Simulation summary

According to Meep, on r2SCAN with the gap of HSE06, O11Ta4Tl2 (C2/c) has an efficiency η of a metalens zone (λ = 532 nm) of 58 %.
According to r2SCAN meta-GGA, Rb2Ba4Sn7Sb2O24 (P-1) has a calculated minimum direct energy gap of 2.77 eV.
At the Boltzmann equation in r2SCAN, with Ga's mass set to 27 level, AlF6Ga (R-3) (temperature: 300, mass of: Ga, mass: 27.0) shows an orientation-averaged phonon thermal conductivity at 300 K from the Boltzmann transport equation using r²SCAN and a modified mass for one element of 14.94 W m⁻¹ K⁻¹, a largest principal value of the r2SCAN BTE lattice thermal conductivity tensor at 300 K with the mass of one element artificially altered of 18.90 W m⁻¹ K⁻¹, a lowest directional κL at 300 K (r2SCAN, phonon BTE, mass of one element altered) of 12.96 W m⁻¹ K⁻¹, a r2SCAN-BTE phonon thermal conductivity anisotropy factor (highest/lowest direction) at 300 K after changing the atomic mass of one element of 1.46, an isotopically pure average lattice thermal conductivity at 300 K (r2SCAN, BTE, one element's mass changed) of 14.95 W m⁻¹ K⁻¹ and an average phonon linewidth-to-frequency ratio at 300 K from the r2SCAN Boltzmann transport equation with the mass of one element modified of 1.25 %.
According to r2SCAN meta-GGA, CdGeIn2N4 (Pmn21) (temperature: 300) has a lattice contribution to the thermal conductivity at 300 K, maximized over direction (Boltzmann equation, r2SCAN functional) of 30.60 W m⁻¹ K⁻¹, an isotope-pure κph at T = 300 K, averaged over directions (BTE, r2SCAN) of 30.33 W m⁻¹ K⁻¹, a fractional four-phonon contribution to the inverse lifetime of heat-carrying phonons at 300 K from Boltzmann transport theory at the r2SCAN level of 4.9 %, a κ-weighted median phonon MFP (r2SCAN, BTE, 300 K) of 292.1 nm, a κL along a at 300 K (BTE, r2SCAN) of 30.60 W m⁻¹ K⁻¹ and a r2SCAN lattice thermal conductivity κL in the b direction at 300 K from the phonon Boltzmann equation of 26.36 W m⁻¹ K⁻¹.
At the Boltzmann equation in r2SCAN level, wurtzite beryllium telluride (P63mc) (temperature: 300) shows a direction-averaged lattice contribution to the thermal conductivity at 300 K from Boltzmann transport theory at the r2SCAN level of 60.36 W m⁻¹ K⁻¹, a worst-direction phonon thermal conductivity kph at 300 K (Boltzmann transport, r2SCAN) of 58.14 W m⁻¹ K⁻¹, a max-to-min anisotropy ratio of the phonon thermal conductivity at 300 K from r²SCAN BTE calculations of 1.06, a mean relative phonon linewidth at 300 K (BTE, r2SCAN) of 0.25 % and a coherence fraction κC/(κP + κC) at 300 K from r2SCAN BTE calculations of 0.05 %.
At the r2SCAN meta-GGA level, MoN4Ti3 (Pm-3m) shows a density ρ of 6.37 g/cm3, an energy relative to the most stable decomposition products of 95 meV atom⁻¹, a cohesive energy Ec of 6.35 eV/atom and a N(EF) of 0.56 per eV per atom.
At the r2SCAN meta-GGA level, HgSiSr4 (Pmn21) shows a largest local moment of 0.20 μ_B, a volume magnetization μ0M of 0.00 T, a magnitude of the spin polarisation P at the Fermi energy of 0.00 % and an energy gain of the FM state over the most stable alternative spin configuration of -40 meV per magnetic atom.
At the DFT (PBEsol) level, HfN2Zr (R-3m) (compare: structure) shows a PBEsol equilibrium volume of 11.60 Å³/atom and an E_f (PBEsol) of -1.913 eV/atom.
At the r2SCAN meta-GGA level, MgHfTeO6 (P42nm) shows a density ρ of 6.79 g/cm3, an energy relative to the most stable decomposition products of -12 meV atom⁻¹ and a cohesive energy Ec of 5.51 eV/atom.
According to r2SCAN meta-GGA, the (01-15) facet of Al2GeMnNi4 (R-3m) has a surface formation energy of 1.59 J/m2.
According to HSE06 hybrid DFT, lithium zinc phosphide (F-43m) has a calculated bandgap of 1.88 eV. When LiZnP (F-43m) is measured, the band gap is 2.04 eV (optical measurement at room temperature).
At the r2SCAN meta-GGA level, AgAl3Sr (I4mm) shows a shear modulus of elasticity of 38 GPa and a Young's modulus of 95 GPa.
At the r2SCAN meta-GGA level, Nb6IrSi (Pm-3) shows a K0 of 209 GPa.
At the r2SCAN meta-GGA level, the (001) surface of LaCu2O4 (C2/m) shows a surface formation energy of 0.73 J/m2.
At the r2SCAN+rVV10 level, NaCl-type stannous selenide shows a shear modulus of elasticity of 33 GPa and a Young's modulus of 83 GPa. Measurements on SnSe (Pnma) find a Young's modulus of 26.4 GPa (ultrasonic pulse echo). Measurements on SnSe (α, Pnma) find a shear modulus of 16 GPa.
According to r2SCAN+U, Ni5O15Sr6 (P321) (remark: without scattering by spins) has a r2SCAN+U BTE mean phonon thermal conductivity at 300 K neglecting phonon-isotope scattering of 1.49 W m⁻¹ K⁻¹.
At the an index that was given by hand level, GaSiTa (Cmcm) (gap: HSE06, wavelength: 365, period: 100, width: 30, height: 150) (remark: with an index that was given by hand) shows a 365 nm extinction ratio as a wire-grid polarizer of 61.3 dB, a transmission of the wire grid at 365 nm of 58 %, a film RI at 365 nm of 4.01 and an Im(ñ) of the film at 365 nm of 2.56.
At the HSE06 hybrid DFT level, AgIn2SbTe2 (I-4m2) shows a calculated bandgap of 0.50 eV.
According to r2SCAN meta-GGA, B16Co5 (Pmma) has a K0 of 275 GPa.
According to r2SCAN+rVV10, the (102) facet of CdMgP4Sn2 (I-4) has a surface formation energy of 0.90 J/m2.
At the r2SCAN+rVV10 level, Cs2BeSnTe4 (Fddd) shows a formation energy from the elements of -0.73 eV/atom.
According to r2SCAN+rVV10, hexagonal antiperovskite Ba3BiN has a calculated bandgap of 1.06 eV.
At the r2SCAN+rVV10 level, TlCu3Se2 (C2/m) shows a shear modulus of elasticity of 19 GPa and a Young's modulus of 50 GPa.
At the isotropic Eliashberg theory in r2SCAN level, AsLaNaO2RuTeTh (P4/nmm) shows an isotropic Eliashberg Tc of 2.3 K.